Simulation summary

Calculations on CuS in P42/mmc with DFT (PBE) yield a mean atomic volume of 18.4 A^3/atom. When CuS (P63/mmc) is measured, the volume is 16.97 Å³/atom (diffraction). Calculations on F2HfTe in No. 123 ((001) in-plane biaxial strain of +1%) with DFT (PBEsol) yield a wavenumber of the lowest-lying optical phonon at the Brillouin zone centre (negative if imaginary) of -82.14 cm⁻¹.